Q: What does r²SCAN give for trigonal Mg3Ag2Ga4Al2 (space group P-3m1, #164)?
A: The N(E) within ~0.4 eV of EF is 0.249 states/eV per atom.

Q: What does r2SCAN+SOC give for a neutral Ta monovacancy in tetragonal TaCu3Zn2 (space group P4/mmm, #123) (24-atom cell)?
A: The N(E) within ~0.4 eV of EF is 0.430 states/eV per atom.

Task: estimate the HISS result for a neutral Ti vacancy (site 3 of 4) in HfTi5C3 (space group C2/m) (36-atom cell).
Answer: N(E) within ~0.4 eV of EF 0.415 states/eV per atom

Task: estimate the WC result for tetragonal Sr2Cu3Ga4Ge (space group P-4m2, #115).
Answer: N(E) within ~0.4 eV of EF 0.406 states/eV per atom

Q: What does GAM give for hexagonal AuIn (space group P63/mmc, #194)?
A: The N(E) within ~0.4 eV of EF is 0.406 states/eV per atom.

Q: What does HSE give for Ag at the Mg position in trigonal SrMgCu2Si2 (space group P-3m1, #164) (1 in 4)?
A: The N(E) within ~0.4 eV of EF is 0.342 states/eV per atom.

Q: What does r²SCAN give for neutral Co on the Nb site in orthorhombic NbCoAs (space group Pnma, #62) (24-atom cell)?
A: The N(E) within ~0.4 eV of EF is 0.522 states/eV per atom, the spin polarisation of the electronic states near the Fermi level is 0.87 %, the net spin magnetisation per cell is 7.444 μ_B and the maximum site-projected spin moment is 1.727 μ_B.

Q: What does r2SCAN+D3(BJ)-ATM give for a neutral interstitial N atom in tetragonal Pt4Cu3Sn (space group I4/mmm, #139) (32-atom cell)?
A: The N(E) within ~0.4 eV of EF is 0.373 states/eV per atom.

Q: What does GGA-PBEsol give for Ga at the B position in tetragonal BaIr2BP (space group I4mm, #107) (1 in 5)?
A: The N(E) within ~0.4 eV of EF is 0.280 states/eV per atom.

Task: estimate the HSEsol result for TaNi6In (space group P4/mmm) (remark: doubtful: the average over energy may be far from the value at the Fermi level itself, and can even change the other way).
Answer: N(E) within ~0.4 eV of EF 0.162 states/eV per atom

Q: What does HSE give for a neutral Ga-on-Zn antisite in LaZnGa3 (space group I4mm) (25-atom cell)?
A: The N(E) within ~0.4 eV of EF is 0.223 states/eV per atom.

Task: estimate the MS-B86bl result for tetragonal ZnMnAsO (space group P4/nmm, #129) (remark: doubtful).
Answer: N(E) within ~0.4 eV of EF 0.323 states/eV per atom

Task: estimate the r²SCAN result for a neutral Ga monovacancy (7-fold site) in orthorhombic BaCoGa4 (space group Pmma, #51) (24-atom cell).
Answer: N(E) within ~0.4 eV of EF 0.524 states/eV per atom

Task: estimate the HSE12 result for cubic Ti6Rh7Al16 (space group Fm-3m, #225).
Answer: N(E) within ~0.4 eV of EF 0.360 states/eV per atom

Q: What does HSE give for Ta at the Sc position in cubic ScZrCoZn (space group F-43m, #216) (1 in 8)?
A: The N(E) within ~0.4 eV of EF is 0.459 states/eV per atom, the spin polarisation of the electronic states near the Fermi level is 23.70 %, the net spin magnetisation per cell is 6.253 μ_B and the maximum site-projected spin moment is 1.911 μ_B.

Task: estimate the N12 result for Zr substituting for Nb in A15 Nb3Sn (space group Pm-3n) (1 in 24) (remark: doubtful: the cells may differ in a second way, such as a distortion that only some of them made, so their differences needn't come from the stated change).
Answer: N(E) within ~0.4 eV of EF 1.181 states/eV per atom

Task: estimate the GAM result for Sr at the Ba position in hexagonal ordered BaZnSi0.5Sn0.5 (space group P-6m2, #187) (1 in 8).
Answer: N(E) within ~0.4 eV of EF 0.403 states/eV per atom

Q: What does r²SCAN give for a neutral Mg monovacancy (site 2 of 5) in hexagonal Mg15Si (space group P-6m2, #187) (48-atom cell)?
A: The N(E) within ~0.4 eV of EF is 0.369 states/eV per atom.

Task: estimate the mBEEF result for FePt3 (space group P4/mmm).
Answer: N(E) within ~0.4 eV of EF 0.714 states/eV per atom and maximum site-projected spin moment 3.596 μ_B
Experimentally, FePt3 (Pm-3m) has an ordered moment of 3.3 μB (for Fe, neutron diffraction).

Task: estimate the MGGAC result for Hf at the Ta position in rhombohedral ordered Ta0.25Nb0.75W0.75Mo0.25 (space group R3m, #160) (1 in 4).
Answer: N(E) within ~0.4 eV of EF 0.773 states/eV per atom

Q: What does HISS give for a neutral Co vacancy in TiIrCoAl (space group P4mm) (32-atom cell) (remark: doubtful: the cells may be in different spin or electronic states, so their differences needn't come from the stated change)?
A: The N(E) within ~0.4 eV of EF is 0.194 states/eV per atom and the net spin magnetisation per cell is 5.277 μ_B.

Task: estimate the AM05 result for Ni at the Pt position (4-fold site) in orthorhombic Ba2Pt3CuGe4 (space group C222, #21) (1 in 9).
Answer: N(E) within ~0.4 eV of EF 0.526 states/eV per atom

Task: estimate the HSE result for Cd substituting for Mg in MgLa2Y (space group C2/m) (1 in 8).
Answer: N(E) within ~0.4 eV of EF 1.012 states/eV per atom

Q: What does WC give for monoclinic VPd2 (space group C2/m, #12)?
A: The N(E) within ~0.4 eV of EF is 0.856 states/eV per atom.